| crystal | symmetry | case | functional | volume [Å³ per atom] | experiment |
|---|---|---|---|---|---|
| CdHgTe2 | P3m1 | - | MACE-MPA-0 (machine-learned potential) | 36.9 | - |
| monoclinic sodium ruthenium platinum antimonide Na4RuPtSb4 | C2/m, monoclinic | +0.75% [010] uniaxial strain | PBE | 25.9 | - |
| alpha-quartz germanium dioxide | - | - | PBE | 14.4 | volume 13.54 Å³/atom (298 K, diffraction) |
| monoclinic intermetallic CoAg2Cu | P2/m, monoclinic | - | EAM (force field) | 14.6 | - |